- NaNbO3 (Pm-3m): HISS calculated smallest direct gap 4.599 eV [expt.: NaNbO3 (Pbcm): smallest direct gap 4.45 eV (295 K, spectroscopic ellipsometry)]